DFT results

Formula, Space group, Case, Method, Remark, Result, experiment
ordered Sn0.5Ge0.5Te, P4mm, -, rev-vdW-DF2, -, density 6.212 g/cm³; mean distance to the nearest neighbour 2.987 Å; lattice constant a 5.316 Å; lattice constant c 4.224 Å; mean distance from the Te site to its 4 nearest neighbours 3.029 Å, -
CaCuP, P63/mmc, +0.5% biaxial strain in the (0001) plane, DFT-r2SCAN, -, lattice constant a 4.034 Å; lattice constant c 7.873 Å; density 4.029 g/cm³; mean distance to the nearest neighbour 2.569 Å; shortest distance from Ca to its first shell of neighbours 3.049 Å; longest distance from Ca to its first shell of neighbours 3.049 Å, "unstrained CaCuP (P63/mmc): a = 4.06, c = 7.811 Å (powder XRD)"
ordered Li0.5Na0.5TaO3, R3, -, SevenNet-0+D3(BJ) (machine-learned potential), -, lowest optical phonon at the zone centre (negative if imaginary) 118.9 cm⁻¹, -
wurtzite CdTe, P63mc, -, DFT-r2SCAN, -, calculated smallest direct gap 1.201 eV, "CdTe (P63mc): band gap = 1.47 eV (film, UV-Vis absorption)"
ordered In0.25Ga0.25Al0.5N, Cm, +1.5% strain applied along the [001] axis, DFT-PBE, -, calculated smallest direct gap 1.495 eV, -
ordered Mg0.5Zn0.5O, P-4m2, -, GW (G0W0 from PBEsol), -, calculated band gap 3.8 eV, "Mg0.5Zn0.5O (alloy, P63mc): band gap = 4.5 eV (film)"
hafnium niobium tin oxide (HfNbSnO6), Imm2, -, DFT-r2SCAN, -, volume 11 Å³/atom, -
GeO4Ti, Cmmm, under biaxial strain of -0.8% in the (001) plane, PET-OMat-S+D3(BJ) (machine-learned potential), -, "energy relative to the unstrained cell 1.449 meV/atom; mean in-plane stress, positive in tension -2.946 GPa", -
MoP, P-6m2, -, SCAN, -, density of states within about 0.2 eV of the Fermi level 0.355 states/eV per atom; mean Fermi velocity 6.568 10⁵ m/s, -
HfNb3Si3Ge, Pm, +1% uniaxial strain along [010], DFT-PBE, -, longest distance from Ge to its first shell of neighbours 2.874 Å; mean transverse strain -0.353 %, -
ordered Ga0.5Al0.5As, Cm, P3m1 site ordering, DFT-PBEsol, doubtful: it includes the strain energy of another functional's geometry, energy relative to the Pmn21 order -0.311 meV/atom, -
barium nickel tungsten oxide (Ba4Ni6WO16), I-4m2, -, DFT-r2SCAN, -, largest spin moment on one atom 1.810 μB, -
ordered MoSe1.5Te0.5, Imm2, -, PBE+D3(BJ), -, longest distance from Se to its first shell of neighbours 2.541 Å, -
ordered NbAs0.25P0.75, Cc, "Cc-type order, 38% pairs of dissimilar atoms", DFT-PBE, -, energy relative to the C2 order -5.342 meV/atom, -
SrCdZnAs2, P3m1, +1% biaxial strain in the (0001) plane, r²SCAN+D4, -, volume 24 Å³/atom, -
iron platinum nickel boride (Fe2PtNiB2), Fmm2, -, DFT-PBE, -, density 10.72 g/cm³; mean distance to the nearest neighbour 2.202 Å; lattice constant a 4.393 Å; lattice constant b 7.265 Å; lattice constant c 7.512 Å; mean distance from the Pt site to its 15 nearest neighbours 2.583 Å, -